DFT results

According to HSE06@PBE, Pt2Hf2S7Se [Cm, No. 8] has a calculated energy gap of 1.24 eV. According to HSE06, a sheet of Li3Ga2FeS6 (remark: not the ground state) has an E_vac − E_CBM of 5.20 eV. According to r2SCAN, ZnMnO3 [R32, No. 155] (+1.5% isotropic strain within the (0001) plane) has a maximum site-projected spin moment of 2.441 μ_B. According to PBE, PtIrSi2 [P21/m, No. 11] (+1% isotropic strain within the (010) plane) has a maximum distance from Ir to its first-shell neighbors of 3.048 Å and an out-of-plane strain ε⊥ for the (010) orientation of -0.917 %. According to PBE, delta′-NbN (uniaxial [0001] strain of +2%) has a DOS near EF (about ±0.2 eV) of 0.193 states/eV per atom, a Fermi-surface average of vF of 4.344 10⁵ m/s, a strain energy of 7.095 meV/atom and a longitudinal stress in uniaxial tension (+) or compression (−) of 10.68 GPa. According to r²SCAN+rVV10, MoNbS2Se2 [P3m1, No. 156] has a DOS near EF (about ±0.2 eV) of 0.447 states/eV per atom. According to PBEsol, AlGaIn6As8 [Pm, No. 6] has a calculated energy gap of 0.00 eV. According to SevenNet-0 (machine-learned potential), weberite-type AlNiNa2F7 has a VRH shear modulus G of 33.15 GPa and a Hill-averaged Young's modulus of 83.69 GPa. At the PBEsol level, zinc-blende HgSe (-1.2% isotropic strain within the (001) plane) shows an average volume per atom of 28.8 Å³/atom. When unstrained HgSe (F-43m) is measured, the volume is 28.07 Å³/atom (diffraction). At the PET-MAD-S 1.6 (machine-learned potential) level, Zn6CN2Te [Pmn21] (+2.4% biaxial strain in the (100) plane) shows an average volume per atom of 18.8 Å³/atom. At the PBE level, SiSe2 [I-42d, No. 122] shows a VRH shear modulus G of 14.34 GPa, a Hill-averaged Young's modulus of 34.49 GPa, a single-crystal elastic constant C11 of 38.74 GPa, a single-crystal elastic constant C12 of -1.58 GPa and a single-crystal elastic constant C13 of 17.77 GPa. According to PBEsol, Ru2ReSi [Fm-3m, No. 225] (remark: without LO-TO splitting) has a maximum zone-center phonon frequency (no LO-TO splitting) of 227 1/cm. According to rev-vdW-DF2, SnPbSeTe [Pmn21] (at 6 GPa) has a length of lattice vector a of 4.318 Å, a b of 11.56 Å, a cell length c of 4.332 Å, a mass density of 8.176 g/cm^3, a mean nearest-neighbor separation of 2.875 Å and a d_min(Sn–first shell) of 2.713 Å. At the PBE level, NbKSe2 [P63/mmc, No. 194] (-2% isotropic strain within the (0001) plane) shows a strain energy of 8.248 meV/atom and a mean in-plane stress (negative in compression) of -2.800 GPa. According to PBEsol, InAlPBi [R3m, No. 160] (-3% isotropic strain within the (0001) plane) has a length of lattice vector a of 4.193 Å, a cell length c of 21.47 Å, a mass density of 5.818 g/cm^3, a mean nearest-neighbor separation of 2.482 Å, a d_min(P–first shell) of 2.357 Å and a maximum distance from P to its first-shell neighbors of 2.561 Å. At the PBEsol level, PtGe2 [I4/mmm, No. 139] shows an average volume per atom of 16.8 Å³/atom. Experimentally, PtGe2 (Pnnm) has a volume of 17.39 Å³/atom (diffraction).